NaBiTi2O6 (sodium bismuth titanium oxide) (R3) | DFT (PBEsol) | direction-averaged optical dielectric constant 6.741 | long-wavelength refractive index n∞ averaged over polarisation directions 2.596 | optical birefringence (extraordinary minus ordinary) -0.210; vs experiment: NaBiTi2O6 (alloy, R3c): refractive index = 2.321 (film, transmission fringes)
Y2ScAlO6 (yttrium scandium aluminum oxide) (R-3) | DFT (PBE) | direction-averaged optical dielectric constant 4.445 | long-wavelength refractive index n∞ averaged over polarisation directions 2.108 | optical birefringence (extraordinary minus ordinary) -0.132
Sc4AlGaN6 (C2/m) | DFT (PBEsol) | direction-averaged optical dielectric constant 9.446 | long-wavelength refractive index n∞ averaged over polarisation directions 3.074
Li2TaNbO6 (lithium tantalum niobium oxide) (R-3) | DFT (PBEsol) | direction-averaged optical dielectric constant 5.906 | long-wavelength refractive index n∞ averaged over polarisation directions 2.430 | optical birefringence (extraordinary minus ordinary) 0.110